DFT results

Li4ZrS4 (No. 121) by SevenNet-l3i5 (machine-learned potential) => formation energy -1.34 eV per atom
RbCdInI6 (P312) by DFT-r2SCAN => formation energy -1.05 eV per atom
TiSi2 (P6422) by DFT-r2SCAN => formation energy -0.51 eV per atom [experimental value: TiSi2 (Fddd): formation enthalpy -171 kJ/mol (solute-solvent drop calorimetry)]
Zr2TiAu (No. 123) by DFT-HSE06 => formation energy -0.28 eV per atom
Al2SeSI2 (No. 2) by r2SCAN+D3(BJ) => formation energy -1.08 eV per atom
Pt2Si (No. 225) by DFT-r2SCAN => formation energy -0.76 eV per atom [experimental value: Pt2Si (I4/mmm): formation enthalpy -213 kJ/mol (298 K)]
YSc3C2S2 (No. 156) by SCAN+rVV10 (remark: doubtful: it includes the strain energy of another functional's geometry) => formation energy -1.56 eV per atom
PdGeS2Se (No. 12) by DFT (LDA) (remark: doubtful: it includes the strain energy of another functional's geometry) => formation energy -0.38 eV per atom
Mg6Pd2Zn (No. 164) by DFT-PBEsol => formation energy -0.34 eV per atom
Li12SbAs3 (No. 221) by DFT (LDA) (remark: doubtful: it includes the strain energy of another functional's geometry) => formation energy -0.75 eV per atom
BaHOBr (No. 186) by DFT-PBEsol => formation energy -2.10 eV per atom
La2Ru4SiGe3N2 (No. 38) by DFT-r2SCAN => formation energy -0.67 eV per atom